Computed values

WC run on GeBi2S2Te2, sheet finished: computed smallest direct gap = 1.076 eV
LDA (VWN) run on Si3C5 (P-43m) finished: computed smallest direct gap = 1.381 eV
PBE+rVV10L run on PbTi2SiO6 (P4/mmm) finished: computed smallest direct gap = 1.554 eV
HSE06@PBE run on AuGaF4 (Cmmm) (remark: doubtful: the step to a band edge, which was taken from another method's bands, may not hold here) finished: computed smallest direct gap = 1.766 eV
DFT-PBEsol run on ordered HfPtSe1.5S2.5, freestanding sheet, strained +3% along both in-plane axes finished: computed smallest direct gap = 1.388 eV
GW (G0W0@PBE) run on BN (P-6m2), ε_[11-20] = +3%, uniaxial finished: computed smallest direct gap = 5.913 eV [measured: BN (hexagonal layered, P63/mmc): smallest direct gap = 6.36 eV (film, 300 K, photocurrent excitation spectroscopy)]
r2SCAN0 run on TiSiO4 (P21) finished: computed smallest direct gap = 7.027 eV
PBE+D3(BJ) run on 1T-HfS2 (P-3m1), -1.5% biaxial strain in the (0001) plane finished: computed smallest direct gap = 1.704 eV
r2SCAN+rVV10 run on ZrPtS4 (P2/m), +2% uniaxial strain along [010] finished: computed smallest direct gap = 1.061 eV
HSE06@PBE run on ordered Sn0.25Ge0.25Si0.5O2 (P2/m), -1.2% equibiaxial strain in (001) finished: computed smallest direct gap = 4.208 eV
LAK run on MoO3 (Pm-3m) finished: computed smallest direct gap = 1.451 eV [measured: MoO3 (orthorhombic alpha-MoO3, Pnma): smallest direct gap = 3.2 eV (nanostructure, diffuse reflectance spectroscopy)]
DFT-PBE run on ordered ZnSe0.2Te0.8 (Imm2), +0.75% equibiaxial strain in (001) finished: computed smallest direct gap = 1.017 eV
HSE06@PBE run on ZnIn2Se4 (Aem2) finished: computed smallest direct gap = 1.763 eV [measured: ZnIn2Se4 (alloy, I-42m): smallest direct gap = 1.82 eV]
DFT-HSE06 run on Ca3ZnO4 (Pm-3m) finished: computed smallest direct gap = 2.869 eV
HSE06@PBE run on ordered Mg0.25Zn0.75O (P3m1), -2% equibiaxial strain in (0001) finished: computed smallest direct gap = 2.987 eV [measured: Mg0.25Zn0.75O (alloy, wurtzite, P63mc): band gap = 3.8 eV (film, 300 K, optical absorption)]
r2SCAN0 run on Ga3P2Sb (Imm2) finished: computed smallest direct gap = 2.225 eV [measured: Ga3P2Sb (alloy, F-43m): band gap = 1.7 eV (film, spectroscopic ellipsometry)]
PBE0@PBE run on 2H-WSe2 (P63/mmc), -1.2% biaxial strain in the (0001) plane finished: computed smallest direct gap = 3.035 eV [measured: unstrained WSe2 (2H, P63/mmc): smallest direct gap = 1.73 eV]
HSEsol run on ordered GeZr0.5Ti0.5O4 (P-42m), keeping the Hf2ZrTiO8 lattice finished: computed smallest direct gap = 1.221 eV
HSE06@PBE run on α-quartz SiO2 finished: computed smallest direct gap = 7.734 eV [measured: SiO2 (P42/mnm): optical gap = 8.75 eV (single crystal, 290 K, optical absorption threshold)]
GW (G0W0@PBE) run on SnSi3C4 (P-43m), at 4 GPa finished: computed smallest direct gap = 2.502 eV
HSE06@PBE run on ordered Ga0.25Al0.75N (P-43m), at 4 gigapascals finished: computed smallest direct gap = 4.708 eV [measured: Ga0.25Al0.75N (alloy, P63mc): band gap = 5.2 eV (film, doped, 295 K, photoluminescence)]
DFT (LDA) run on ordered SrTi0.5Zr0.5O3 (P4/mmm) finished: computed smallest direct gap = 2.077 eV
PBE0@PBE run on ordered GeS0.5Te0.5 (Cm), -2.25% (100) biaxial strain, out-of-plane dimension fixed (remark: doubtful: the step to a band edge, which was taken from another method's bands, may not hold here) finished: computed smallest direct gap = 1.015 eV
revPBE run on InGaS2, sheet finished: computed smallest direct gap = 1.838 eV